Simulation summary

Compound  Space group  System  Theory  Remark  Volume per atom [Å³/atom]  expt.
KLa2NbO6  C2/m  -  r2SCAN+rVV10+SOC  -  15.6  -
ordered Sr0.25Ca0.75O  No. 221  +3% biaxial strain in the (001) plane  PBEsol  -  15.2  -
bixbyite In2O3  Ia-3  +3% biaxial strain in the (111) plane  r²SCAN  -  13.5  unstrained In2O3 (Ia-3): volume 12.94 Å³/atom (diffraction)
Al4SrO7  No. 15  +2% biaxial strain in the (001) plane  rigid-ion Morse (force field)  -  12.9  unstrained Al4SrO7 (C2/c): volume 13.03 Å³/atom (diffraction)
ordered K0.25Na0.75CN  No. 6  -  PBEsol  -  29.0  -
AlZnAgSc  No. 216  +3% biaxial strain in the (001) plane  PBEsol  -  16.9  -
Rh3Nb2Mg  No. 123  -  r2SCAN+rVV10  -  15.3  -
LaBaO  No. 129  -  r2SCAN+D3(BJ)-ATM  -  39.7  -
InAg3Cu  No. 8  -  PBEsol  -  16.5  -
Al2AsSb  Pmm2  -  LDA  -  25.3  -
Ga3Cu2La  No. 191  -1.6% biaxial strain in the (10-10) plane  PBEsol  -  16.6  -
NbTaTi  No. 107  -  LDA  -  16.8  -
HfPd2Mg  P63/mmc  -  r²SCAN  -  17.6  -
ZnMg5Te6  No. 162  -  r2SCAN+rVV10  -  25.6  -
Al2Cu2Pt3Ag  No. 69  -  PET-MAD-S 1.6 (machine-learned potential)  -  14.1  -
Zr2Si3C4Ge  I-4m2  -  MACE-MPA-0 (machine-learned potential)  -  14.3  -
L21 Ru2VSi  -  at 2.5 GPa  r²SCAN  not the ground state  12.7  -
ordered Ga0.75Al0.25P0.5As0.5  No. 25  -  HSE06  -  21.6  -
ordered Sn0.5Ge3.5C  No. 119  +2% biaxial strain in the (100) plane  PBEsol  -  19.3  -
In  No. 166  -  WC  -  25.8  In (I4/mmm): volume 26.14 Å³/atom (diffraction)
InBiO3  No. 148  -  r²SCAN  -  14.3  InBiO3 (Pna21): volume 13.99 Å³/atom (diffraction)
TaNaO3  No. 65  -  SevenNet-l3i5 (machine-learned potential)  -  13.2  TaNaO3 (Pnma): volume 12.54 Å³/atom (diffraction)
Ga3PAsSb  No. 44  -  r²SCAN  -  23.8  -
B3N2P  No. 119  -  PET-OMat-S (machine-learned potential)  -  7.7  -
AlBi3Se6  No. 160  -  LDA  -  25.4  -
ordered Mg0.25Zn0.75O  No. 215  -  PET-OMAD-S (machine-learned potential)  -  11.8  -
AlAgTi  No. 194  -  HSE06  -  16.5  -
AlV4TiC2  No. 187  -  r²SCAN  -  12.1  -
ordered CaAl0.5Ga0.5TaO5  No. 5  -  r²SCAN  -  12.8  -
A15 Nb3Si  No. 223  -  PET-MAD-S 1.6 (machine-learned potential)  -  16.7  Nb3Si (Pm-3m): volume 18.79 Å³/atom (diffraction)
NiCu5Pt2  No. 139  +1% biaxial strain in the (100) plane  EAM (force field)  -  11.9  -
KSePS  Cc  -  PBE0  -  30.2  -